monoclinic Sc₃CoRh₂Pt₆ [C2/m], -3.6% biaxial strain in the (001) plane / DFT (PBEsol) / mean atomic volume: 14.2 Å3/atom
tetragonal Mo₄CrSi₃ [I4/mcm], +1% biaxial strain in the (100) plane / MACE-MPA-0 (machine-learned potential) / mean atomic volume: 13.8 Å3/atom
trigonal Ni₃CuAl₂ [P3m1], +2.4% biaxial strain in the (11-20) plane, other dimensions held / DFT (PBEsol) / theoretical energy gap: 0.00 eV
orthorhombic Ba₂ZnS₃ [Pnma], -0.8% biaxial strain in the (001) plane / hybrid DFT (HSE06) / theoretical minimum direct band gap: 2.958 eV / direction-averaged hole mass mh (harmonic mean): 0.735 m_e / E_strained − E_unstrained: 0.916 meV atom⁻¹ / average in-plane stress (σxx + σyy)/2 (tensile > 0): -0.686 GPa; vs experimental value: unstrained Ba2ZnS3 (Pnma): band gap = 3.18 eV (powder, optical absorption spectrum)
hexagonal IrNi₅ [P6̄2m], +1.5% biaxial strain in the (0001) plane / DFT (r2SCAN) / magnetic moment per atom: 0.79 Bohr magnetons per atom
monoclinic C₁₆H₂₈CuN₂O₂ [C2/c], -0.75% biaxial strain in the (100) plane / Hartree-Fock / magnetic moment per atom: 0.02 Bohr magnetons per atom
orthorhombic Co₂Ti₃Al₃ [Pmmm], on the lattice of Co2Cu3Al3 / PBEsol+DMFT / max. long-lived d moment (PM state): 0.134 μB / largest instantaneous d-shell moment m_inst: 1.651 μB / mass enhancement factor: 1.214
WAlCu [I4mm] / DFT (r2SCAN) / volumetric mass density: 10.88 g cm⁻³ / average nearest-neighbor distance: 2.626 Å / lattice parameter a: 2.700 Å / c lattice constant: 11.49 Å / average Al-site bond length (14 nearest neighbors): 2.846 Å
Ag3AuSb4Te4 [P1], P1 order / DFT (PBEsol) / mean atomic volume: 26.5 Å3/atom
C4H12F4O2Se2Sn2 [P-1], at 2 GPa / HSE06+D3(BJ) / electron effective mass m*: 1.29 m_e
hexagonal Mo₃VS₈ [P6̄m2], +1.5% biaxial strain in the (0001) plane, other dimensions held / vdW-DF2 / magnetic moment per atom: 0.08 Bohr magnetons per atom
InAl4As4Sb [I-4m2] / LAK / mean atomic volume: 26.1 Å3/atom